Computed values

According to HSE, tetragonal Au4Si in I-42m has a volume of 18 Å³/atom.

According to DFT-LDA, tetragonal Hg2Mg2Se3Te in P-4m2 ((100) biaxial strain, ε = +1.6%) has a volume of 28 Å³/atom.

At the HSE level, tetragonal AuMoTi in P4/nmm shows a volume of 16 Å³/atom.

At the GGA-PBEsol level, cubic GaGeRu in F-43m shows a volume of 17 Å³/atom.

At the r²SCAN level, rhombohedral AlN in R3m (under 7.5 GPa pressure) shows a volume of 10 Å³/atom. Experimentally, AlN (P63mc) at ambient pressure has a volume of 10.43 Å³/atom (diffraction).

According to DFT-LDA, orthorhombic MoNb3 in Immm has a volume of 17 Å³/atom.

According to r²SCAN, monoclinic GeSi in C2/m has a volume of 21 Å³/atom.

At the rev-vdW-DF2 level, tetragonal LuRuSn in P4/nmm shows a volume of 22 Å³/atom.

According to r²SCAN, OsCuAl in P4/nmm has a volume of 13 Å³/atom.

According to r2SCAN+D3(BJ), rhombohedral Bi2CaO6Zr in R3 has a volume of 15 Å³/atom.

At the HSE level, tetragonal GaKTe2 in I-42d shows a volume of 37 Å³/atom.

According to HSE12, tetragonal InN6Sc2Y3 in P4/mmm has a volume of 13 Å³/atom.

At the PET-MAD-S 1.6 (machine-learned potential) level, rhombohedral Ca2Cu3Si in R-3m shows a volume of 17 Å³/atom.

At the rigid-ion Morse (force field) level, tetragonal Ba2GeO4 in I4/mmm shows a volume of 15 Å³/atom.

At the MACE-MPA-0 (machine-learned potential) level, trigonal Cu3O2Tl in P-3m1 shows a volume of 18 Å³/atom.

At the PET-OMat-S (machine-learned potential) level, half-Heusler MgPtSb shows a volume of 21 Å³/atom.

At the rVV10 level, hexagonal GaSSeTl in P6_3mc ((0001) biaxial strain, ε = +2.4%) shows a volume of 28 Å³/atom.

At the r2SCAN+SOC level, tetragonal GaHf2Sb3 in P-4m2 shows a volume of 22 Å³/atom.

According to MS2, cubic LiPbRhTi in F-43m has a volume of 16 Å³/atom.

According to GGA-PBEsol, trigonal AlAsO4 in P3_121 ((0001) biaxial strain, ε = +1.5%) has a volume of 14 Å³/atom. In experiments on unstrained AlAsO4 (P3121), the volume is 13.68 Å³/atom (diffraction).

According to optB88-vdW, monoclinic AsAuTe in Cm has a volume of 26 Å³/atom.

According to PET-OMAD-S (machine-learned potential), orthorhombic K2Li2SSe in Imma has a volume of 22 Å³/atom.

According to GGA-PBEsol, monoclinic BiCa2P2SbSr2Zn2 in Cm has a volume of 26 Å³/atom.

According to vdW-DF2, ZrVBr6 in P-31m (at 4.5 GPa) has a volume of 27 Å³/atom.